DFT results

## K2NiF4-type Ca2SiO4, (100) biaxial strain, ε = +1%
r2SCAN+D4 results
remark: without LO-TO splitting
top optical phonon: 773 cm⁻¹

## trigonal Al3Cu2 in P-3m1
PET-OMat-S (machine-learned potential) results
volume: 15 Å³ per atom

## hexagonal In2As in P6_3/mmc
DFT-r2SCAN results
energy of formation: 0.0 eV per atom

## monoclinic SnPb2MgSe4 in C2/m
PET-OMat-S (machine-learned potential) results
remark: without LO-TO splitting
top optical phonon: 185 cm⁻¹

## rhombohedral MnPbF6 in R-3m
DFT-PBEsol results
lowest optical phonon at the zone centre (negative if imaginary): -32.67 cm⁻¹

## monoclinic Au2AsPS8 in C2
DFT-PBEsol results
remark: doubtful
mean electronic relative permittivity: 9.237
long-wavelength refractive index (mean over directions): 3.039

## LaBiO3 in R-3, at 2 GPa
DFT-r2SCAN results
remark: without LO-TO splitting
top optical phonon: 566 cm⁻¹

## orthorhombic HgCu2SiSe2Te2 in Fmm2
DFT-PBEsol results
remark: without LO-TO splitting
top optical phonon: 372 cm⁻¹

## triclinic Hg6S2TeSe3 in P1
DFT-r2SCAN results
mean distance from Te to its 4 nearest neighbours: 2.819 Å

## tetragonal Ni8Re in I4/mmm
DFT-r2SCAN results
density: 11.16 g/cm³
mean distance to the nearest neighbour: 2.466 Å
lattice constant a: 7.426 Å
lattice constant c: 3.540 Å
mean distance from the Re site to its 12 nearest neighbours: 2.478 Å

## monoclinic Au2AgPd6Mg3 in C2/m
DFT-r2SCAN results
mean distance from Ag to its 12 nearest neighbours: 2.825 Å
mean distance from Au to its 12 nearest neighbours: 2.821 Å

## tetragonal ordered Ga0.75Al0.25N in I-42m, (001) biaxial strain, ε = +1.2%
DFT-r2SCAN results
volume: 11 Å³ per atom

## B2 CuPd, (111) biaxial strain, ε = -0.5%
DFT-HSE06 results
density of states within about 0.2 eV of the Fermi level: 0.216 states/eV per atom
mean Fermi velocity: 9.036 10⁵ m/s
energy relative to the unstrained cell: 0.692 meV/atom
mean in-plane stress, positive in tension: -1.621 GPa

## B8 BaO, (10-10) biaxial strain, ε = -1%
DFT-PBEsol results
remark: without LO-TO splitting
top optical phonon: 435 cm⁻¹
measured: unstrained BaO (Fm-3m): highest zone-centre phonon = 146 cm⁻¹ (infrared TO mode)

## trigonal NiSrSeO6 in P312, 4 GPa
DFT-PBEsol results
lowest optical phonon at the zone centre (negative if imaginary): 137.0 cm⁻¹

## monoclinic SrGeP2O8 in C2/m
DFT-PBEsol results
theoretical band gap: 4.3 eV

## orthorhombic Al4NP3 in Amm2, (001) biaxial strain, ε = +1.5%
PBE0 results
remark: doubtful
theoretical band gap: 0.9 eV

## hexagonal BaHOBr in P6_3mc
DFT-r2SCAN results
lattice constant a: 4.478 Å
lattice constant c: 10.96 Å
density: 4.085 g/cm³
mean distance to the nearest neighbour: 1.926 Å

## hexagonal Sc4O2SbTe in P-6m2
vdW-DF2 results
energy of formation: -1.8 eV per atom

## monoclinic Al3InSbAs3 in Pm
r2SCAN+SOC results
remark: doubtful: it includes the strain energy of another functional's geometry
energy of formation: -0.5 eV per atom

## Y2FeZnC in P4/mmm, +2.4% uniaxial strain along [110]
DFT-r2SCAN results
lattice constant a: 4.985 Å
lattice constant c: 3.630 Å
density: 5.728 g/cm³
mean distance to the nearest neighbour: 2.340 Å
shortest distance from Fe to its first shell of neighbours: 1.815 Å
longest distance from Fe to its first shell of neighbours: 1.815 Å

## PdAg2F6 in P-31m
DFT-PBEsol results
lowest optical phonon at the zone centre (negative if imaginary): 35.68 cm⁻¹

## tetragonal BiRh2Zr2Sb in P-4m2
vdW-DF3-opt1 results
energy of mixing from ZrRhSb and ZrRhBi in the F-43m structure: 2.088 meV/atom

## AgIr2Sn2 in P-3m1
DFT-PBEsol results
theoretical band gap: 0.0 eV

## trigonal TaNbCN in P31m
DFT-r2SCAN results
energy of formation: -0.8 eV per atom

## Cu2Ag2Al in I4/mmm
DFT-PBEsol results
density of states within about 0.2 eV of the Fermi level: 0.259 states/eV per atom
Drude plasma energy (mean over directions): 7.311 eV
Drude plasma energy (in the basal plane): 7.561 eV
Drude plasma energy (along c): 6.782 eV
resistivity times mean free path, ρλ (mean over directions): 10.05 10⁻¹⁶ Ω m²
resistivity times mean free path, ρλ (in the basal plane): 9.124 10⁻¹⁶ Ω m²

## Co4As4SeS3 in R3
DFT-r2SCAN results
energy of formation: -0.5 eV per atom

## rhombohedral ordered AlP0.5Sb0.5 in R3m, 2 GPa
PET-MAD-S 1.6+D3(BJ) (machine-learned potential) results
mean lattice thermal conductivity at 300 K: 34.14 W/(m K)
lattice thermal conductivity across the c axis at 300 K: 36.55 W/(m K)
lattice thermal conductivity along the c axis at 300 K: 29.34 W/(m K)
mean lattice thermal conductivity at 300 K with a single isotope of each element: 34.71 W/(m K)

## monoclinic ZrSe2I2 in C2/m, (001) biaxial strain, ε = -1%
r2SCAN+D3(BJ) results
energy relative to the unstrained cell: 1.445 meV/atom
mean in-plane stress, positive in tension: -0.717 GPa

## cubic AlPtRhMn in F-43m
DFT-HSE06 results
remark: without LO-TO splitting
top optical phonon: 277 cm⁻¹

## HfAgIn in P63/mmc
r2SCAN-L results
remark: doubtful: it includes the strain energy of another functional's geometry
energy of formation: 0.0 eV per atom

## NbZn2 in I4/mmm
DFT-HSE06 results
volume: 15 Å³ per atom
measured: NbZn2 (P63/mmc): volume = 15.02 Å³/atom (diffraction)